Simulation summary

compound, symmetry, case, theory, remark, result, measured
CoGe2, C2/m, -, BLYP, doubtful: it includes the strain energy of another functional's geometry, ΔHf 0.16 eV atom⁻¹, -
rhombohedral La3N2, "R-3m, No. 166", keeping the Y3N2 lattice, rVV10, without LO-TO splitting, highest optical phonon frequency at Γ 437 cm^-1, -
trigonal BaNiZnBr6, "P312, No. 149", -, WC, -, elastic modulus C44 14.77 GPa; highest spin magnetic moment among all atomic sites 1.361 μ_B; isotropic Poisson ratio (VRH) 0.345; polycrystalline longitudinal elastic wave velocity vl 3.195 km/s; polycrystalline transverse sound velocity 1.553 km/s; ΘD (elastic) 167.4 K, -
trigonal Ca3Zn5O8, "P3m1, No. 156", -, DFT (PBEsol), -, calculated Eg (direct) 1.095 eV, -
L10 NiFe, "P4/mmm, No. 123", -, r2SCAN meta-GGA, -, electronic density of states near the Fermi level (within about 0.2 eV) 0.629 states/eV per atom; mean magnitude of the group velocity on the Fermi surface 4.891 10⁵ m/s; spin polarization near EF -52.84 %; highest spin magnetic moment among all atomic sites 2.964 μ_B, "Fe0.5Ni0.5 (alloy, Fm-3m): ordered moment = 2.6 μB (for Fe, neutron diffraction and magnetometry)"
Mg2Hg2STe3, Pmm2, -, PBEsol0+SOC, -, V/N 30.5 Å3/atom, -
tetragonal La2Pd2O5, "P42/m, No. 84", +4.5% [001]/[110] shear strain, DFT (PBEsol), -, calculated Eg (direct) 1.379 eV, -
rhombohedral ordered HgSe0.25Te0.75, "R3m, No. 160", -, PET-OMAD-S (machine-learned potential), -, bulk modulus B 43 GPa, -
half-Heusler YNiBi, -, under 2 GPa, DFT (PBEsol), doubtful: the gap is so narrow that the bands may be inverted, direction-averaged hole mass mh (harmonic mean) 0.194 m_0, "YNiBi (F-43m) at ambient pressure: hole mass = 0.4 m_e (powder, 300 K, density-of-states mass from Seebeck and Hall data)"
hexagonal Ti6Al2C, "P-62m, No. 189", keeping the Ti6Ga2C lattice, r2SCAN meta-GGA, -, ab-plane electron-phonon resistivity at 300 K 181.0 μΩ cm; phonon resistivity ρph parallel to c at T = 300 K 17.87 μΩ cm; EPC constant λ 0.315; electron mean free path at 300 K 3.545 nm, -
cubic ordered In0.25Al0.75P, "P-43m, No. 215", keeping the InAl3As4 lattice, WC, -, calculated Eg (direct) 1.603 eV, -
Sr2LuFeO6, Fm-3m, -, vdW-DF2, not the ground state, highest spin magnetic moment among all atomic sites 2.296 μ_B, -